Calculated properties

Sr2NiCuSb2 (P-6m2) (+2.4% biaxial strain in the (0001) plane) was studied in HSE06 hybrid DFT, where its theoretical Eg equals 0.0 eV. Within HSE06+D3, AuC2N3 (Cmcm) (-1.2% biaxial strain in the (001) plane) is found to have a theoretical Eg^dir of 3.669 eV, a strain energy Es of 0.676 meV/atom and a ⟨σ∥⟩ (tension positive) of -0.259 GPa. Within GLLB-SC, MgZn2S3 (P63mc) (on the lattice of CdZn2S3) is found to have a theoretical Eg^dir of 3.856 eV. Pt3Cu2 (R-3m) (at 8 GPa) was studied in r2SCAN meta-GGA (remark: without LO-TO splitting), where its highest-frequency Γ mode without LO–TO splitting equals 261 cm-1. Within vdW-DF2, LaPtAs (P-6m2) is found to have a theoretical Eg of 0.0 eV. Within HISS+SOC, Y6WO12 (R-3) is found to have a theoretical Eg^dir of 5.220 eV. Within DFT (PBEsol), Y6In2GaP3 (C2/m) (+1% biaxial strain in the (010) plane, other dimensions held) is found to have a frequency of the lowest Γ-point optical mode (negative values denote imaginary frequencies) of 49.68 cm-1. Within DFT-LDA, LiYNiSi (F-43m) is found to have a formation energy of -0.6 eV per atom. Within r2SCAN meta-GGA, BaCuZnIn (R3m) is found to have a density of 6.039 g/cm3, a mean nearest-neighbour distance of 2.849 angstrom, a cell parameter a of 4.461 angstrom, a c-axis lattice parameter of 18.24 angstrom and a mean Cu-site bond distance (CN = 6) of 2.662 angstrom. Within HSE06 hybrid DFT, TaNbMn (Imma) (remark: doubtful: it relaxed to a cell whose proportions differ from the given one's by over 8%) is found to have a total magnetic moment per atom of 0.6 Bohr magnetons per atom. Within PET-MAD-S 1.6 (machine-learned potential), LiH (R3m) (-3% biaxial strain in the (0001) plane) is found to have a strain energy Es of 5.689 meV/atom and a ⟨σ∥⟩ (tension positive) of -3.992 GPa. Within PET-OMAD-S (machine-learned potential), CMo2 (P-3m1) (-1.5% biaxial strain in the (10-10) plane) (remark: without LO-TO splitting) is found to have a highest-frequency Γ mode without LO–TO splitting of 681 cm-1. Sr2Co2GaGe (P4mm) (on the lattice of Sr2Ir2GaGe) was studied in optB86b-vdW, where its theoretical Eg equals 0.0 eV. Within SCAN, CsHgF (P4/nmm) is found to have a mean atomic volume of 29 Å3/atom. Within DFT (PBEsol), Nb2MoIn9 (Fmmm) is found to have a mixing energy relative to MoIn3 and NbIn3 in the I4/mmm structure of 8.113 meV/atom, a νH of 0.366, an aggregate compressional wave velocity VP of 4.041 km s⁻¹, an aggregate shear-wave velocity VS of 1.857 km s⁻¹ and a θD^el of 229.2 K. Within DFT-LDA, AlB3P2Sb2 (Cmm2) (at 12 GPa) is found to have a frequency of the lowest Γ-point optical mode (negative values denote imaginary frequencies) of 93.81 cm-1. Within r2SCAN+D3(BJ), VTe2 (P-3m1) (+2.4% shear strain between [1-100] and [0001]) (remark: doubtful: the cells may be in different spin or electronic states, so their differences needn't come from the stated change) is found to have a frequency of the lowest Γ-point optical mode (negative values denote imaginary frequencies) of 80.33 cm-1. Within DFT (PBEsol), Mg2GeO4 (magnesium orthogermanate) (Imma) (+2% uniaxial strain along [001]) (remark: without LO-TO splitting) is found to have a highest-frequency Γ mode without LO–TO splitting of 768 cm-1. When unstrained Mg2GeO4 (Fd-3m) is measured, the highest zone-centre phonon is 777 cm⁻¹ (powder, Raman). PdAu (P-3m1) was studied in EAM (force field), where its mean atomic volume equals 16 Å3/atom. Within r2SCAN meta-GGA, InGaAl4N6 (P3m1) is found to have a frequency of the lowest Γ-point optical mode (negative values denote imaginary frequencies) of 72.06 cm-1, an orientation-averaged phonon thermal conductivity at 300 K of 98.42 W/m-K, a lattice contribution to the thermal conductivity normal to the c axis at 300 K of 128.4 W/m-K and an isotopically pure lattice thermal conductivity κ_pure at 300 K, averaged over x, y and z of 100.8 W/m-K. B2ClBr5 (Pm) was studied in r2SCAN+D3(BJ), where its electron band mass equals 2.04 m_e. Within HSE06+D3(BJ), SbS2 (P2_1) is found to have a theoretical Eg of 1.6 eV. Within r2SCAN meta-GGA, Si2CN4 (Aea2) (+0.5% biaxial strain in the (001) plane) is found to have a mean atomic volume of 13 Å3/atom. SrTe (strontium telluride) (P6_3/mmc) was studied in DFT (PBEsol), where its energy relative to the rock-salt phase equals 60.23 meV/atom.